Formula & Symmetry & System & Method & Remark & Result & measured \\
\hline
Fe6 Ga5 & C2/m, No. 12 & at T = 600 K & DFT (r2SCAN) & metallic, and in good metals electrons carry most of the heat; the lattice part leaves out scattering by electrons, so may be too high & lattice thermal conductivity (a) 1.6 W/(m K); lattice thermal conductivity (b) 1.3 W/(m K); lattice thermal conductivity (c) 1.3 W/(m K) & - \\
As3 Cs1 O8 & C2/c, No. 15 & at T = 600 K & DFT (r2SCAN) & - & lattice thermal conductivity (a) 1.4 W/(m K); lattice thermal conductivity (b) 1.3 W/(m K); lattice thermal conductivity (c) 1.9 W/(m K) & - \\
Na2Mg2FeH8 & Pbam & at 300 K & DFT (r2SCAN) & - & lattice thermal conductivity (a) 5.8 W/(m K); lattice thermal conductivity (b) 4.2 W/(m K); lattice thermal conductivity (c) 6.9 W/(m K) & - \\
Cu1 K1 Nd2 S4 & Cmcm, No. 63 & at T = 300 K & DFT (r2SCAN) & - & lattice thermal conductivity 2.1 W/(m K); isotopically pure lattice thermal conductivity 2.1 W/(m K); lattice thermal conductivity in 100 nm grains 1.5 W/(m K); lattice thermal diffusivity 1.3 mm²/s; isochoric heat capacity 1.57 MJ/(m³ K); heat capacity weighted anharmonic linewidth percent of frequency 3.1 & - \\
Ba1 F2 Mn1 O4 P1 & P2$_{1}$/c, No. 14 & at T = 300 K & r2SCAN+U & - & lattice thermal conductivity 1.4 W/(m K); isotopically pure lattice thermal conductivity 1.4 W/(m K); lattice thermal conductivity in 100 nm grains 1.3 W/(m K); lattice thermal diffusivity 0.60 mm²/s; isochoric heat capacity 2.32 MJ/(m³ K); heat capacity weighted anharmonic linewidth percent of frequency 3.8 & - \\
Cr2 O5 P1 & C2/c, No. 15 & at T = 300 K & r2SCAN+U & - & lattice thermal conductivity 6.6 W/(m K); isotopically pure lattice thermal conductivity 6.7 W/(m K); lattice thermal conductivity in 100 nm grains 4.8 W/(m K); lattice thermal diffusivity 2.7 mm²/s; isochoric heat capacity 2.50 MJ/(m³ K); heat capacity weighted anharmonic linewidth percent of frequency 1.8 & - \\
ScAsO3 & R3m & at 600 K & DFT (r2SCAN) & - & lattice thermal conductivity 5.5 W/(m K); isotopically pure lattice thermal conductivity 5.5 W/(m K); lattice thermal conductivity in 100 nm grains 3.6 W/(m K); lattice thermal diffusivity 2.1 mm²/s; isochoric heat capacity 2.64 MJ/(m³ K); heat capacity weighted anharmonic linewidth percent of frequency 4.6 & - \\
PbMgO3 & R3c & at 600 K & DFT (r2SCAN) & - & lattice thermal conductivity 4.7 W/(m K); isotopically pure lattice thermal conductivity 4.8 W/(m K); lattice thermal conductivity in 100 nm grains 3.3 W/(m K); lattice thermal diffusivity 1.5 mm²/s; isochoric heat capacity 3.22 MJ/(m³ K); heat capacity weighted anharmonic linewidth percent of frequency 3.2 & - \\
CrSnMoO6 & P42nm & at 600 K & r2SCAN+U & - & lattice thermal conductivity (a) 9.8 W/(m K); lattice thermal conductivity (b) 9.8 W/(m K); lattice thermal conductivity (c) 11 W/(m K) & - \\
B2 O6 Sc1 Y1 & R$\bar{3}$, No. 148 & at T = 300 K & DFT (r2SCAN) & - & lattice thermal conductivity (a) 9.3 W/(m K); lattice thermal conductivity (b) 9.3 W/(m K); lattice thermal conductivity (c) 7.6 W/(m K) & - \\
In1 Li1 O6 Si2 & C2/c, No. 15 & at T = 600 K & DFT (r2SCAN) & - & lattice thermal conductivity 4.0 W/(m K); isotopically pure lattice thermal conductivity 4.0 W/(m K); lattice thermal conductivity in 100 nm grains 3.3 W/(m K); lattice thermal diffusivity 1.2 mm²/s; isochoric heat capacity 3.21 MJ/(m³ K); heat capacity weighted anharmonic linewidth percent of frequency 4.3 & - \\
WSeS & P-6m2 & at 600 K & r2SCAN+rVV10 & - & lattice thermal conductivity 35 W/(m K); isotopically pure lattice thermal conductivity 38 W/(m K); lattice thermal conductivity in 100 nm grains 16 W/(m K); lattice thermal diffusivity 17 mm²/s; isochoric heat capacity 2.08 MJ/(m³ K); heat capacity weighted anharmonic linewidth percent of frequency 0.42 & - \\
Al1 Au1 Se2 & Ibam, No. 72 & at T = 600 K & r2SCAN+rVV10 & - & lattice thermal conductivity (a) 1.8 W/(m K); lattice thermal conductivity (b) 0.57 W/(m K); lattice thermal conductivity (c) 2.9 W/(m K) & - \\
Cu1 Hf1 S4 Y1 & Imma, No. 74 & at T = 300 K & DFT (r2SCAN) & - & lattice thermal conductivity 2.4 W/(m K); isotopically pure lattice thermal conductivity 2.4 W/(m K); lattice thermal conductivity in 100 nm grains 1.5 W/(m K); lattice thermal diffusivity 1.4 mm²/s; isochoric heat capacity 1.76 MJ/(m³ K); heat capacity weighted anharmonic linewidth percent of frequency 3.6 & - \\
O5 P1 Sb1 & C2/c, No. 15 & at T = 600 K & DFT (r2SCAN) & - & lattice thermal conductivity 3.0 W/(m K); isotopically pure lattice thermal conductivity 3.0 W/(m K); lattice thermal conductivity in 100 nm grains 2.6 W/(m K); lattice thermal diffusivity 1.0 mm²/s; isochoric heat capacity 2.87 MJ/(m³ K); heat capacity weighted anharmonic linewidth percent of frequency 4.0 & - \\
ErAsTe & Pnma & at 600 K & DFT (r2SCAN) & - & lattice thermal conductivity (a) 2.0 W/(m K); lattice thermal conductivity (b) 2.9 W/(m K); lattice thermal conductivity (c) 1.5 W/(m K) & - \\
orthorhombic terbium cobaltate & - & at T = 300 K & r2SCAN+U & - & lattice thermal conductivity 10 W/(m K); isotopically pure lattice thermal conductivity 10 W/(m K); lattice thermal conductivity in 100 nm grains 5.8 W/(m K); lattice thermal diffusivity 3.3 mm²/s; isochoric heat capacity 3.02 MJ/(m³ K); heat capacity weighted anharmonic linewidth percent of frequency 1.4 & - \\
Ca1 Mg2 Se3 & Immm, No. 71 & at T = 300 K & DFT (r2SCAN) & - & lattice thermal conductivity (a) 3.5 W/(m K); lattice thermal conductivity (b) 3.2 W/(m K); lattice thermal conductivity (c) 2.5 W/(m K) & - \\
MnV2O6 & C2/c & at 300 K & r2SCAN+U & - & lattice thermal conductivity 2.7 W/(m K); isotopically pure lattice thermal conductivity 2.7 W/(m K); lattice thermal conductivity in 100 nm grains 2.3 W/(m K); lattice thermal diffusivity 1.2 mm²/s; isochoric heat capacity 2.18 MJ/(m³ K); heat capacity weighted anharmonic linewidth percent of frequency 3.4 & - \\
α-LaS2 & P21/c & at 300 K & DFT (r2SCAN) & - & lattice thermal conductivity 3.0 W/(m K); isotopically pure lattice thermal conductivity 3.0 W/(m K); lattice thermal conductivity in 100 nm grains 2.2 W/(m K); lattice thermal diffusivity 1.8 mm²/s; isochoric heat capacity 1.64 MJ/(m³ K); heat capacity weighted anharmonic linewidth percent of frequency 1.7 & - \\
alpha-YPS & - & at T = 300 K & DFT (r2SCAN) & - & lattice thermal conductivity 2.1 W/(m K); isotopically pure lattice thermal conductivity 2.1 W/(m K); lattice thermal conductivity in 100 nm grains 1.9 W/(m K); lattice thermal diffusivity 0.89 mm²/s; isochoric heat capacity 2.36 MJ/(m³ K); heat capacity weighted anharmonic linewidth percent of frequency 2.2 & Y2Si2O7 (C2/m): thermal conductivity 6.3 W/(m K) (polycrystal, 295 K, steady-state thermoreflectance) \\
olivine Tm$_{2}$ZnS$_{4}$ & - & at T = 600 K & DFT (r2SCAN) & - & lattice thermal conductivity (a) 1.7 W/(m K); lattice thermal conductivity (b) 2.4 W/(m K); lattice thermal conductivity (c) 2.4 W/(m K) & - \\
As3 Ga5 S3 & Pmm2, No. 25 & at T = 300 K & DFT (r2SCAN) & - & lattice thermal conductivity (a) 20 W/(m K); lattice thermal conductivity (b) 7.8 W/(m K); lattice thermal conductivity (c) 13 W/(m K) & - \\
isokite (CaMg(PO$_{4}$)F) & - & at T = 300 K & DFT (r2SCAN) & - & lattice thermal conductivity (a) 2.1 W/(m K); lattice thermal conductivity (b) 2.2 W/(m K); lattice thermal conductivity (c) 2.0 W/(m K) & - \\
ZnBeTe2 & I-42d & at 600 K & r2SCAN+rVV10 & - & lattice thermal conductivity 7.4 W/(m K); isotopically pure lattice thermal conductivity 7.5 W/(m K); lattice thermal conductivity in 100 nm grains 3.8 W/(m K); lattice thermal diffusivity 4.6 mm²/s; isochoric heat capacity 1.60 MJ/(m³ K); heat capacity weighted anharmonic linewidth percent of frequency 1.6 & - \\
O8 V3 Zn1 & Iba2, No. 45 & at T = 300 K & r2SCAN+U & - & lattice thermal conductivity (a) 1.7 W/(m K); lattice thermal conductivity (b) 2.0 W/(m K); lattice thermal conductivity (c) 2.5 W/(m K) & - \\
Bi2 O2 Se3 Sr2 & C2/m, No. 12 & at T = 600 K & DFT (r2SCAN) & - & lattice thermal conductivity 0.79 W/(m K); isotopically pure lattice thermal conductivity 0.79 W/(m K); lattice thermal conductivity in 100 nm grains 0.74 W/(m K); lattice thermal diffusivity 0.48 mm²/s; isochoric heat capacity 1.64 MJ/(m³ K); heat capacity weighted anharmonic linewidth percent of frequency 7.6 & - \\
B6 Ga4 O15 & R3, No. 146 & at T = 600 K & DFT (r2SCAN) & - & lattice thermal conductivity (a) 2.6 W/(m K); lattice thermal conductivity (b) 2.6 W/(m K); lattice thermal conductivity (c) 5.7 W/(m K) & - \\
vanadyl arsenate & P2$_{1}$/c, No. 14 & at T = 300 K & r2SCAN+rVV10 & - & lattice thermal conductivity 7.1 W/(m K); isotopically pure lattice thermal conductivity 7.1 W/(m K); lattice thermal conductivity in 100 nm grains 5.1 W/(m K); lattice thermal diffusivity 2.9 mm²/s; isochoric heat capacity 2.46 MJ/(m³ K); heat capacity weighted anharmonic linewidth percent of frequency 1.5 & - \\
Ru5 Si3 & Pbam, No. 55 & at T = 600 K & DFT (r2SCAN) & metallic, and in good metals electrons carry most of the heat; by r2SCAN, their part is 9.7 W/(m K) at 300 K; the lattice part leaves out scattering by electrons, so may be too high & lattice thermal conductivity 2.1 W/(m K); isotopically pure lattice thermal conductivity 2.1 W/(m K); lattice thermal conductivity in 100 nm grains 1.8 W/(m K); lattice thermal diffusivity 0.66 mm²/s; isochoric heat capacity 3.13 MJ/(m³ K); heat capacity weighted anharmonic linewidth percent of frequency 6.8 & - \\
O4 Si1 V2 & Fd$\bar{3}$m, No. 227 & at T = 300 K & r2SCAN+U & - & lattice thermal conductivity 39 W/(m K); isotopically pure lattice thermal conductivity 40 W/(m K); lattice thermal conductivity in 100 nm grains 19 W/(m K); lattice thermal diffusivity 14 mm²/s; isochoric heat capacity 2.84 MJ/(m³ K); heat capacity weighted anharmonic linewidth percent of frequency 0.64 & - \\
D019 MoCo3 & P63/mmc & at 600 K & DFT (r2SCAN) & metallic, and in good metals electrons carry most of the heat; the lattice part leaves out scattering by electrons, so may be too high & lattice thermal conductivity (a) 11 W/(m K); lattice thermal conductivity (b) 11 W/(m K); lattice thermal conductivity (c) 16 W/(m K) & - \\